thortveitite-type Zn₂V₂O₇, P = 12 GPa / PBE / volume 11.4 Å³/atom; vs measured: Zn2V2O7 (C2/m) at ambient pressure: volume = 12.71 Å³/atom (diffraction)
α-PbO2-type TiO₂, uniaxial [001] strain of -1% / rigid-ion Morse (force field) / volume 10.4 Å³/atom; vs measured: unstrained TiO2 (P42/mnm): volume = 10.38 Å³/atom (diffraction)
TiPtSi (Pnma), +3% equibiaxial strain in (001) / PBEsol / energy relative to the unstrained cell 26.58 meV/atom / mean in-plane stress, positive in tension 9.506 GPa
ordered Cd₀.₅Hg₀.₅Se (P4̄m2) / r2SCAN (remark: without LO-TO splitting) / highest zone-center phonon frequency 178 cm-1
L21 MnFe₂Al / MACE-MPA-0 (machine-learned potential) / formation energy -0.19 eV/atom
ordered Sn₀.₁₂₅Si₀.₈₇₅C (P3m1) / MACE-MPA-0 (machine-learned potential) (remark: without LO-TO splitting) / highest zone-center phonon frequency 853 cm-1
rock-salt VC (Fm3̄m) / PW91 / density of states within about 0.2 eV of the Fermi level 0.557 states/eV per atom / mean Fermi velocity 4.721 10⁵ m/s
HfTi7Si8 (Cm) / PET-OMat-S (machine-learned potential) / bulk modulus 145 GPa
FeVO4 (F222), on the lattice of FeNbO4 / PBE / net magnetic moment 0.00 μB/atom
Fe₂NiB (I4̄), +0.5% equibiaxial strain in (001) / PBEsol / volume 9.2 Å³/atom
2H beta-GaSe / revPBE+D3(BJ) / formation energy -0.58 eV/atom; vs measured: GaSe (phase not stated): formation enthalpy = -161.2 kJ/mol
NbNiAs (Pnma) / PBE / lattice constant a 6.334 Å / lattice constant b 3.736 Å / lattice constant c 7.308 Å
ordered Hf₀.₂₅Ti₀.₇₅O₂ (C222), +4.5% equibiaxial strain in (010) / PBEsol / mean in-plane stress, positive in tension 12.67 GPa
MnFe2Pd3 (P2/m) / PBE / formation energy -0.08 eV/atom
TaS₂, 2D form, in-plane εxx = εyy = +1% / PBE (remark: without LO-TO splitting) / highest zone-center phonon frequency 359 cm-1
SnGeSi₂O₈ (P2/m), -0.75% equibiaxial strain in (001) / rigid-ion Morse (force field) / volume 9.4 Å³/atom